Calculated properties

| formula | symmetry | case | method | remark | result | experimental value |
|---|---|---|---|---|---|---|
| FeCoMnNi | Pmmm | - | WC | not the ground state | density of electronic states g(E) within roughly 0.2 eV on either side of the Fermi level 1.366 states/eV per atom; average Fermi velocity 2.569 10⁵ m/s; near-E_F spin polarization 37.49 %; largest on-site spin moment 1.623 Bohr magnetons | - |
| CoNiAl2 | P4/mmm | sheared by +4.5% between the [100] and [001] axes | PW91 | - | density of electronic states g(E) within roughly 0.2 eV on either side of the Fermi level 0.457 states/eV per atom; average Fermi velocity 4.864 10⁵ m/s; near-E_F spin polarization 20.21 %; largest on-site spin moment 0.532 Bohr magnetons | - |
| Nb2CuAl | Pmmm | +2% biaxial strain in (001), no Poisson relaxation | LAK | - | density of electronic states g(E) within roughly 0.2 eV on either side of the Fermi level 0.554 states/eV per atom; average Fermi velocity 4.092 10⁵ m/s | - |
| Y2PdInSn4 | P4/mmm | - | r²SCAN | - | density of electronic states g(E) within roughly 0.2 eV on either side of the Fermi level 0.456 states/eV per atom | - |
| tantalum(IV) sulfide | - | sheet, biaxial in-plane strain ε = -2% | MS2 | - | density of electronic states g(E) within roughly 0.2 eV on either side of the Fermi level 0.718 states/eV per atom; strain-induced change in total energy 14.28 meV per atom; mean normal membrane stress (tension positive) -3.644 N/m | - |
| Mo6TiPt | Pm-3 | - | r²SCAN | doubtful | density of electronic states g(E) within roughly 0.2 eV on either side of the Fermi level 0.461 states/eV per atom | - |
| SnGe | F-43m | - | r²SCAN+SOC | doubtful | density of electronic states g(E) within roughly 0.2 eV on either side of the Fermi level 0.016 states/eV per atom | - |
| Ag2CuSn | Pmm2 | [010] axis strained uniaxially by -1% | PBEsol | - | density of electronic states g(E) within roughly 0.2 eV on either side of the Fermi level 0.260 states/eV per atom; strain-induced change in total energy 0.507 meV per atom; axial stress under uniaxial loading (tensile positive) -1.022 GPa | - |
| PtCo3Ge2Si2 | Pm | - | WC | - | density of electronic states g(E) within roughly 0.2 eV on either side of the Fermi level 0.407 states/eV per atom | - |
| ReSTe | R3m | - | SCAN | - | density of electronic states g(E) within roughly 0.2 eV on either side of the Fermi level 0.736 states/eV per atom; average Fermi velocity 3.208 10⁵ m/s | - |
| Sn2PbSi | P21/m | on the lattice of Sn2GeSi | r²SCAN+rVV10 | - | density of electronic states g(E) within roughly 0.2 eV on either side of the Fermi level 0.348 states/eV per atom | - |
| rutile VO2 | P42/mnm | +0.5% biaxial strain in the (001) plane | SCAN | doubtful | density of electronic states g(E) within roughly 0.2 eV on either side of the Fermi level 0.856 states/eV per atom | - |
| ZrN | P63/mmc | +1.5% biaxial strain in the (0001) plane | r²SCAN | - | density of electronic states g(E) within roughly 0.2 eV on either side of the Fermi level 0.253 states/eV per atom; strain-induced change in total energy 9.650 meV per atom; mean in-plane stress σ_∥ (positive = tensile) 8.663 GPa | - |
| TaTi3Si3Ge | Pm | - | PBEsol | - | density of electronic states g(E) within roughly 0.2 eV on either side of the Fermi level 0.597 states/eV per atom | - |
| Re2S3Se | P3m1 | at the lattice parameters of W2S3Se | rev-vdW-DF2 | - | density of electronic states g(E) within roughly 0.2 eV on either side of the Fermi level 0.840 states/eV per atom; near-E_F spin polarization 9.18 %; largest on-site spin moment 0.233 Bohr magnetons | - |
| CoPd | P3m1 | +2% (11-20) biaxial strain | PBE | - | density of electronic states g(E) within roughly 0.2 eV on either side of the Fermi level 1.217 states/eV per atom; near-E_F spin polarization -63.51 %; largest on-site spin moment 2.010 Bohr magnetons; strain-induced change in total energy 9.257 meV per atom; mean in-plane stress σ_∥ (positive = tensile) 5.781 GPa | unstrained CoPd (phase not stated): ordered moment = 1.97 μB (for Co, neutron diffraction) |
| niobium(IV) selenide | R-3m | - | r²SCAN+rVV10 | - | density of electronic states g(E) within roughly 0.2 eV on either side of the Fermi level 0.619 states/eV per atom; average Fermi velocity 4.358 10⁵ m/s | - |
| Sb4Bi3Br3 | C2/m | - | PBEsol | - | density of electronic states g(E) within roughly 0.2 eV on either side of the Fermi level 0.432 states/eV per atom | - |
| HgPbF6 | P4/mmm | - | PBE+D3(BJ) | - | density of electronic states g(E) within roughly 0.2 eV on either side of the Fermi level 0.131 states/eV per atom | - |
| LaIr2 | Fd-3m | - | LDA | doubtful | density of electronic states g(E) within roughly 0.2 eV on either side of the Fermi level 0.559 states/eV per atom | - |
| TiP-type ZrAs | P63/mmc | started as P63/mmc | PBEsol | - | density of electronic states g(E) within roughly 0.2 eV on either side of the Fermi level 0.300 states/eV per atom | - |
| MoWO5 | I4mm | at the lattice parameters of HfWO5 | PBEsol | - | density of electronic states g(E) within roughly 0.2 eV on either side of the Fermi level 0.443 states/eV per atom | - |
| IrCo2Ni | P3m1 | - | r²SCAN | - | density of electronic states g(E) within roughly 0.2 eV on either side of the Fermi level 0.961 states/eV per atom; near-E_F spin polarization -54.24 %; largest on-site spin moment 1.988 Bohr magnetons | - |
| InGaSe2 | P4/mmm | - | LDA | - | density of electronic states g(E) within roughly 0.2 eV on either side of the Fermi level 0.379 states/eV per atom; average Fermi velocity 8.252 10⁵ m/s; isotropic shear modulus μ (Hill approximation) 26.21 GPa; Hill Young's modulus E_H 69.71 GPa; elastic stiffness coefficient c11 102.5 GPa; elastic stiffness coefficient c12 59.03 GPa | - |
| Ag6GaBi | Pmm2 | -0.75% (001) biaxial strain | PBE | - | density of electronic states g(E) within roughly 0.2 eV on either side of the Fermi level 0.303 states/eV per atom; mean in-plane stress σ_∥ (positive = tensile) -0.664 GPa | - |
| In3Al5 | P2/m | - | WC | doubtful: the cells may differ in a second way, such as a distortion that only some of them made, so their differences needn't come from the stated change | density of electronic states g(E) within roughly 0.2 eV on either side of the Fermi level 0.397 states/eV per atom | - |
| D03 triiron silicide | - | under 10 GPa | r²SCAN | - | density of electronic states g(E) within roughly 0.2 eV on either side of the Fermi level 0.672 states/eV per atom; average Fermi velocity 4.264 10⁵ m/s; near-E_F spin polarization -33.13 %; largest on-site spin moment 2.614 Bohr magnetons | Fe3Si (D03, Fm-3m) at ambient pressure: ordered moment = 2.3 μB (for Fe, B site, approximate, neutron diffraction) |
| FeIr3 | Pm-3m | - | PBEsol | not the ground state | density of electronic states g(E) within roughly 0.2 eV on either side of the Fermi level 1.302 states/eV per atom; average Fermi velocity 3.087 10⁵ m/s; near-E_F spin polarization 29.75 %; largest on-site spin moment 2.738 Bohr magnetons | - |
| fcc gold | - | - | PBEsol | - | density of electronic states g(E) within roughly 0.2 eV on either side of the Fermi level 0.295 states/eV per atom; average Fermi velocity 13.10 10⁵ m/s; elastic stiffness coefficient c11 184.0 GPa; elastic stiffness coefficient c12 170.3 GPa | C11 = 201.6 GPa (single crystal, 0 K), C12 = 157 GPa (single crystal, 298 K, adiabatic) |
| HfZn2 | Fd-3m | on the lattice of HfCo2 | PBE | - | density of electronic states g(E) within roughly 0.2 eV on either side of the Fermi level 1.004 states/eV per atom | - |
| Pt6InSb | P4/mmm | - | vdW-DF-cx | - | density of electronic states g(E) within roughly 0.2 eV on either side of the Fermi level 0.372 states/eV per atom | - |
| CuIn3 | C2/m | - | r²SCAN | - | density of electronic states g(E) within roughly 0.2 eV on either side of the Fermi level 0.344 states/eV per atom; average Fermi velocity 11.07 10⁵ m/s | - |